Computed values

C26H18N4Ni (space group Cmc2_1), under 3 GPa / DFT (LDA) (remark: doubtful) / hole mass (harmonic mean over directions): 2.001 m_e
C14H10P2 (space group P21/c) / HSE06+D3(BJ) (remark: doubtful: it includes the strain energy of another functional's geometry) / energy of formation: 0.1 eV/atom
scandium disilicate (space group P2_1/c) / DFT-PBEsol / volume: 11 Å³/atom; vs measured: Sc2Si2O7 (C2/m): volume = 11.47 Å³/atom (diffraction)
MgSc2O4 (space group Cmce) / DFT-r2SCAN / mean electron mass: 1.18 m_e
SrAg6F8 (space group R-3) / DFT (LDA) / mean electron mass: 0.56 m_e
InGaAs2 (space group P3m1) / DFT-r2SCAN / density: 5.418 g/cm³ / mean distance to the nearest neighbour: 2.507 Å / lattice constant a: 4.151 Å / lattice constant c: 6.867 Å / mean distance from the As site to its 4 nearest neighbours: 2.555 Å
ZrCoNi6 (space group P4/mmm) / r2SCAN+rVV10 / density of states within about 0.2 eV of the Fermi level: 0.977 states/eV per atom / spin polarisation near the Fermi level: -75.36 % / largest spin moment on one atom: 2.176 μB
Ga2SbAs (space group Imm2) / MACE-MPA-0 (machine-learned potential) (remark: doubtful: a label or description may not fit the structure that was computed) / energy of formation: -0.2 eV/atom
V5Se4 (space group I4/m), at the lattice parameters of Ta5Se4 / CHGNet 0.3.0 (machine-learned potential) / elastic constant C11: -44.36 GPa / elastic constant C12: 43.97 GPa / elastic constant C13: 3.32 GPa / elastic constant C33: 40.55 GPa / elastic constant C44: 19.88 GPa
CsKOsO4 (space group I-4) / MACE-MPA-0 (machine-learned potential) / lowest optical phonon at the zone centre (negative if imaginary): 56.51 cm⁻¹
Ru3Co2Al5 (space group R-3m) / DFT-r2SCAN / energy of formation: -0.7 eV/atom
MgLa2O4 (space group Cmce), on the lattice of MgIn2O4 / DFT-r2SCAN (remark: doubtful) / hole mass (harmonic mean over directions): 1.429 m_e
AuCuTe (space group Cmcm) / DFT-r2SCAN / density of states within about 0.2 eV of the Fermi level: 0.099 states/eV per atom
PtAg3 (space group I4/mmm) / DFT-PBEsol / density of states within about 0.2 eV of the Fermi level: 0.286 states/eV per atom / mean Fermi velocity: 9.409 10⁵ m/s / shear modulus (Hill average): 43.85 GPa / Young's modulus (Hill average): 120.1 GPa / elastic constant C11: 190.8 GPa / elastic constant C12: 126.4 GPa
Fe5Si (space group P-62m), biaxial ε_∥ = -0.5%, (0001) plane / DFT-r2SCAN (remark: doubtful) / energy relative to the unstrained cell: 0.563 meV/atom / mean in-plane stress, positive in tension: -1.939 GPa
2H-tantalum disulfide / LDA+SOC / density of states within about 0.4 eV of the Fermi level: 0.603 states/eV per atom / energy relative to the Fmm2 structure: -1.26 meV/atom